DFT results

When 2H-plumbous iodide (-0.75% biaxial strain in the (0001) plane) is calculated with PET-OMat-S+D3(BJ) (machine-learned potential), the mean atomic volume is 41 A^3/atom. In the lab, unstrained PbI2 (P-3m1) shows a volume of 41.79 Å³/atom (diffraction).
When GeN4Si2 (P1, #1) (-0.5% uniaxial strain along [010]) is calculated with r2SCAN (remark: without LO-TO splitting), the highest Γ-point phonon frequency is 1024 cm-1.
When In2GaNAs2 (P3m1) is calculated with PBEsol, the ΔEf is -0.1 eV per atom.
When wurtzite indium monoantimonide is calculated with PBEsol, the G_VRH is 19.82 GPa, the E_Hill is 51.49 GPa, the single-crystal elastic constant C11 is 71.31 GPa, the single-crystal elastic constant C12 is 31.60 GPa, the single-crystal elastic constant C13 is 23.75 GPa and the single-crystal elastic constant C33 is 83.46 GPa. When InSb (F-43m) is measured, the shear modulus is 22.1 GPa (isotropic average of measured elastic constants). When InSb (zincblende, F-43m) is measured, the Young's modulus is 61.9 GPa (isotropic polycrystal average).
We ran r2SCAN on mercury monobromide (HgBr) (I4/mmm, #139) and found that its electron effective mass is 0.35 m₀.
We ran MACE-MPA-0 (machine-learned potential) on alpha-NiS (P63/mmc) (started as P63mc) and found that its mean atomic volume is 13 A^3/atom. Measurements on it find a volume of 13.71 Å³/atom (300 K, diffraction).
We ran PBEsol on PtSnTe4 (P2/m, #10) (+2.4% uniaxial strain along [010]) and found that its maximum first-shell bond length around tellurium is 2.999 Å and its average lateral strain is -0.825 %.
We ran PBE+D3(BJ) on sulphotsumoite (Bi3STe2) (-0.8% biaxial strain in the (0001) plane) (remark: without LO-TO splitting) and found that its highest Γ-point phonon frequency is 212 cm-1.
We ran PBE+D3 on hawleyite (cadmium monosulfide) and found that its ΔEf is -0.7 eV per atom. Measurements on it find a formation enthalpy of -148 kJ/mol (give or take 0.022, at 298 K, by oxide melt solution calorimetry).
When Hf3N5Zr2 (R-3m, #166) (at 8 GPa) is calculated with MS2, the calculated VBM–CBM gap is 0.0 eV.
We ran PBE on C2Ge2PbSi3 (Pm, #6) (+1% uniaxial strain along [001]) and found that its cell parameter a is 6.233 Å, its unit cell dimension b is 3.207 Å, its c-axis length is 14.37 Å, its density is 5.428 g/cm3, its mean NN distance is 2.137 Å and its smallest first-neighbour distance of silicon is 1.847 Å.
We ran LDA (VWN) on In2AuCl3 (P-3m1) and found that its direction-averaged hole mass mh (harmonic mean) is 0.546 m₀.